Computed values

Formula  Symmetry  Case  lab value  Method  Remark  Result
Sn2Ge2S3Se5  P3m1  Bi substituting for Sn (next to 6 Se), 1 in 6  -  rev-vdW-DF2  doubtful: it includes the strain energy of another functional's geometry  substitution energy E_sub 1.0 eV
Ca3Mg3In2  P-62m  (10-10) surface, 20.8 Å film  -  r2SCAN  -  DOS within ~0.2 eV of E_F 0.668 states/eV per atom
rhombohedral Bi2Se3  -  Y substitutional on Bi, 1 in 14  -  r²SCAN+rVV10  -  substitution energy E_sub -4.3 eV
TiZr2TaSe8  C2/m  -  -  rVV10  -  DOS within ~0.4 eV of E_F 0.406 states/eV per atom
CdZn4S3Te2  Imm2  -  -  HSE06  -  V/N 24 Å^3/atom
Au4In5Sn3  Fmm2  -  -  PBEsol  -  DOS within ~0.4 eV of E_F 0.351 states/eV per atom
Li2OsCl6  R-3  -  -  rVV10  -  formation enthalpy -1.3 eV/atom
Sr2PdCuAs2(11-20) slab  P-6m2  4.2 Å film  -  LDA  -  calculated band-gap energy 0.0 eV
MnPd6Bi  P4/mmm  -  -  PBEsol  -  DOS within ~0.4 eV of E_F 0.674 states/eV per atom; spin polarization near the Fermi level 10.79 %; maximum site-projected spin moment 3.991 μ_B
LaTa2Ru3  P4/mmm  neutral La vacancy, 24-atom cell, from the pure elements  -  r2SCAN  -  ΔE_f 2.2 eV
ordered Sn0.2Ge0.8  Cm  In substitutional on Sn (site 1 of 2), 1 in 6  -  r2SCAN  -  DOS within ~0.4 eV of E_F 0.133 states/eV per atom
Ba8Pd3P  R-3m  -  -  v2-sregTM  -  DOS within ~0.4 eV of E_F 0.833 states/eV per atom
BiSbOS2  P4/nmm  -  -  r²SCAN+D4  -  formation enthalpy -0.8 eV/atom
Ba3HfZr2P6  C2/m  -  -  TPSS  -  DOS within ~0.4 eV of E_F 0.207 states/eV per atom
ordered TaAs0.4P0.6  P-6m2  Ge substitutional on As, 1 in 6  -  PBEsol  -  substitution energy E_sub 1.2 eV
Te4O9  R-3  Bi substitutional on Te (6-fold site), 1 in 8  -  r2SCAN  doubtful: it includes the strain energy of another functional's geometry  substitution energy E_sub 2.5 eV
Zr2V3Cr  R-3m  Hf substitutional on Zr, 1 in 8  -  r2SCAN  -  lattice parameter a 5.336 angstrom; lattice parameter c 11.72 angstrom; ⟨d_NN⟩ (dopant site, 16-fold coordination) 3.046 angstrom; per-atom volume change ΔV/V_0 -0.275 %
RbNa2NiO2(100) slab  I4/mmm  6.9 Å film  -  r2SCAN  -  ionization potential 2.1 eV
CdO  P63/mmc  -  CdO (Fm-3m): volume = 12.95 Å³/atom (diffraction)  r2SCAN  -  V/N 15 Å^3/atom
Ag2GeSeTe2  Cm  Br substitutional on Te, 1 in 12  -  vdW-DF2  -  calculated HOMO-LUMO gap 0.000 eV
Ti3AlN  Cmcm  -  -  SevenNet-0 (machine-learned potential)  -  V/N 14 Å^3/atom
BaPdP  P63/mmc  (11-20) surface, 8.3 Å film  -  r2SCAN  -  DOS within ~0.2 eV of E_F 0.726 states/eV per atom
YTaN2  R-3m  -  -  HSE06  doubtful: it includes the strain energy of another functional's geometry  formation enthalpy -1.4 eV/atom
Ca4Pd2Au  R-3m  neutral Pd vacancy, 28-atom cell  -  HSE06  -  DOS within ~0.4 eV of E_F 0.428 states/eV per atom